Calculated properties

| formula | method | density [g/cm³] | mean distance to the nearest neighbour [Å] | lattice constant a [Å] | lattice constant c [Å] | mean distance from the Sn site to its 6 nearest neighbours [Å] | measured |
|---|---|---|---|---|---|---|---|
| ilmenite-type SnMnO₃ | r²SCAN | 6.100 | 2.063 | 5.369 | 14.50 | 2.088 | a = 5.359, c = 14.505 Å (diffraction) |